First-principles data

trigonal Hf4TiSe5Te5 (P3m1), +0.75% uniaxial deformation along [1-100]; r2SCAN+rVV10; mean atomic volume 27.5 Å3/atom
CoNiSi (P63/mmc); WC (remark: doubtful: the average over energy may be far from the value at the Fermi level itself, and can even change the other way); electronic density of states near the Fermi level (within about 0.2 eV) 0.729 states/eV per atom
triclinic Mg2MnAs2O8 (P-1); PBEsol+SOC; maximum site-projected spin moment 4.437 Bohr magnetons; maximum absolute local orbital moment 0.001 Bohr magnetons
tetragonal In2AlAs3 (I4/mmm); r2SCAN-L; computed E_gap 0.00 eV
tetragonal CdInGaGeN4 (I-4); r²SCAN; hole effective mass (harmonic mean over directions) 0.266 m_e
orthorhombic Ga2Se3 (Pnma); PBE0-1/3; computed smallest direct gap 3.418 eV; median optical transition energy 7.515 eV; vs experimental value: Ga2Se3 (α, sphalerite, F-43m): smallest direct gap 2.1 eV
triclinic C6H12N4O8Sn (P-1); PBEsol+D3(BJ) (remark: doubtful: it includes the strain energy of another functional's geometry); formation energy -0.37 eV/atom
orthorhombic Y2Sc2BiTe3 (Cmmm); HSE; formation energy -1.27 eV/atom
trigonal Sc9Al3N2 (P-3m1), +3% (0001) biaxial strain; MACE-MPA-0 (machine-learned potential); mean atomic volume 19.7 Å3/atom
monoclinic Cd2HgZnTe4 (Cm), applied [001]–[010] shear of +4.5%; GGA-PBEsol; energy difference ΔE with respect to the unstrained lattice 3.692 meV/atom; shear component of the stress tensor 0.806 GPa
tetragonal Ca5In4Sn (P4/mmm); AM05; electronic density of states near the Fermi level (within about 0.2 eV) 0.495 states/eV per atom
orthorhombic BaCu2Bi4 (Cmmm), +0.8% (010) biaxial strain; r2SCAN+D3(BJ); mean atomic volume 28.2 Å3/atom
4H-ZnS (P63mc); HSE; computed E_gap 3.32 eV; vs experimental value: band gap 3.85 eV (4H)
monoclinic C12H16CdN2O8 (C2/m); rVV10; formation energy -0.59 eV/atom
rhombohedral W2CrMn3 (R-3m); PET-OMat-S (machine-learned potential); softest optical mode frequency at q = 0 (negative if unstable) 123.0 cm^-1
SrMg3PbN4 (Cm), +1.5% uniaxial strain along [001]; r²SCAN; electron effective mass 0.17 m_e
monoclinic La2C2As4ClF (Pm); HSE; computed smallest direct gap 1.543 eV
monoclinic C6H10S6 (C2), at 6 GPa; rVV10; electron effective mass 1.44 m_e
monoclinic La2Mo4O15 (P21/c), +0.5% (001) biaxial strain; SOGGA; computed E_gap 3.32 eV
triclinic C14H12Cl6Si2 (P-1), +1% (001) biaxial strain; HSE06+D3 (remark: doubtful); hole effective mass (harmonic mean over directions) 4.913 m_e
tetragonal Fe5CoRh2 (I4/mmm), -2.25% (001) biaxial strain; HISS; net magnetic moment μ 2.39 μB per atom
orthorhombic BaTiO3; HSE (remark: doubtful); hole effective mass (harmonic mean over directions) 1.374 m_e
triclinic Al2InGaSe2S2 (P1); rev-vdW-DF2 (remark: doubtful: it relaxed to a cell whose proportions differ from the given one's by over 8%); hole effective mass (harmonic mean over directions) 0.393 m_e; E_rel (reference: Cm ordering, 0% unlike pairs) -4.280 meV/atom
hexagonal CsCoCl3 (P63/mmc); SCAN; net magnetic moment μ 0.60 μB per atom
cubic V7Co (Im-3m); PBEsol+DMFT; largest persistent d-electron local moment in the paramagnet 0.268 Bohr magnetons; maximum instantaneous local moment of a d shell 1.909 Bohr magnetons; mass enhancement m*/m 1.329
monoclinic Al5N3As2 (C2); GGA-PBEsol (remark: doubtful); direction-averaged optical dielectric constant 8.375; orientationally averaged refractive index in the long-wavelength limit 2.894
monoclinic TiMn2S6 (C2/m), at 2 GPa; rev-vdW-DF2; net magnetic moment μ 0.59 μB per atom
Al2In2NPAs2 (Amm2); PET-OMAD-S (machine-learned potential); mean atomic volume 21.2 Å3/atom
CsRbPdSi2 (P3m1); DFT-LDA; electron effective mass 0.24 m_e
trigonal Hg3Cd5S7Se (P3m1); PET-MAD-S 1.6 (machine-learned potential); G_H 13.87 GPa; Young's modulus (Voigt–Reuss–Hill average) 38.48 GPa; C11 77.37 GPa; C12 51.02 GPa; C13 42.04 GPa; C33 85.77 GPa
cubic antiperovskite Ca3GeO (Pm-3m), +3% biaxial strain in the (001) plane; WC; computed E_gap 0.00 eV; vs experimental value: unstrained Ca3GeO (Imma): band gap 0.8 eV (powder, diffuse reflectance)
orthorhombic La6Zn4CdSi (Cmmm); PET-MAD-S 1.6 (machine-learned potential); formation energy -0.39 eV/atom